Computed values

Pb₅SSe₂Te₂ (space group No. 107) by PET-OMAD-S (machine-learned potential) → cell volume per atom 30.1 Å³ per atom
Ba₄P₂ClBr (space group No. 10) by DFT (r2SCAN) → cell volume per atom 36.7 Å³ per atom
Zn₃MgSeTe₃ (space group No. 160) by DFT (PBEsol) → cell volume per atom 27.6 Å³ per atom
PdRb₂F₅ (space group No. 123), under an applied pressure of 5 GPa by PET-MAD-S 1.6 (machine-learned potential) → cell volume per atom 16.4 Å³ per atom
BiSnCaBa (space group No. 47) by PET-OMat-S (machine-learned potential) → cell volume per atom 34.5 Å³ per atom
gallium(II) sulfide (GaS) (space group No. 166) by rev-vdW-DF2 → cell volume per atom 21.9 Å³ per atom; vs experiment: GaS (P63/mmc): volume = 21.57 Å³/atom (diffraction)
InAl3N4 (space group Pmm2) by r²SCAN+D3(BJ)-ATM → cell volume per atom 11.5 Å³ per atom
Sr₂Sb₅As (space group No. 8) by DFT (r2SCAN) → cell volume per atom 32.9 Å³ per atom
ThCs₂Br₅I (space group No. 107), uniaxial strain ε = -0.8% along [100] by PET-MAD-S 1.6 (machine-learned potential) → cell volume per atom 41.2 Å³ per atom
LiLaSrSSe₂ (space group No. 63) by PET-OMAD-S (machine-learned potential) → cell volume per atom 25.2 Å³ per atom
HfScN₂ (space group No. 166) by hybrid DFT (HSE06) → cell volume per atom 11.4 Å³ per atom
BiK₃F₆ (space group No. 146) by DFT (PBEsol) → cell volume per atom 19.9 Å³ per atom
RuBaAs (space group No. 129), +1% equibiaxial strain in (001) by DFT (r2SCAN) → cell volume per atom 29.6 Å³ per atom
FeRuTiGe (space group No. 216), uniaxial strain ε = -1.5% along [001] by revTPSS → cell volume per atom 12.6 Å³ per atom
Pb₄AgNi (space group No. 123) by hybrid DFT (HSE06) → cell volume per atom 25.9 Å³ per atom
ZnCdSrSi₂ (space group No. 119) by OFR2 → cell volume per atom 20.4 Å³ per atom